{"compound": "TiPtGa", "space_group": "P63/mmc", "system": "(11-20) surface, 8.7 Å film", "method": "HSE06", "remark": "doubtful: it includes the strain energy of another functional's geometry", "surface energy γ [J m⁻²]": 2.0}
{"compound": "cubic tin dioxide", "space_group": "Pa-3", "system": "molybdenum-for-tin substitution (MoSn), 12.5% Mo doping", "method": "PBEsol", "remark": "doubtful: the moment doesn't fit the electron count, so bands are partly filled on this k-mesh", "total magnetic moment per cell [μB]": 1.752, "highest spin moment of any atom [μB]": 1.020}
{"compound": "(11-20)-oriented AsFrZn surface", "space_group": "P-6m2", "system": "6.4 Å thick", "method": "PET-MAD-S 1.6 (machine-learned potential)", "surface energy γ [J m⁻²]": 0.3}
{"compound": "ClKMoO5P", "space_group": "P4/nmm", "method": "r2SCAN", "remark": "doubtful: the result may have an error that comes from the set-up or the analysis", "highest spin moment of any atom [μB]": 0.497, "experimental value": "ClKMoO5P (C2/m): ordered moment = 0.54 μB (for Mo, 1.5 K, neutron powder diffraction)"}
{"compound": "AsBa2GaP", "space_group": "Pmmn", "method": "r2SCAN", "volume per atom [Å³/atom]": 31}
{"compound": "Ni9SbSi2", "space_group": "P4/mmm", "system": "neutral antimony-on-nickel antisite (SbNi) (site 4 of 4), relative to the pure elements, supercell of 48 atoms", "method": "PBEsol", "formation enthalpy [eV]": 3.0}
{"compound": "(001)-oriented MgO2Zn surface", "space_group": "I4_1/amd", "system": "4.3 Å thick", "method": "r2SCAN", "ionization potential [eV]": 4.7}
{"compound": "La2Sc", "space_group": "Immm", "method": "LAK", "N(E) within ~0.4 eV of E_F [states/eV per atom]": 1.458}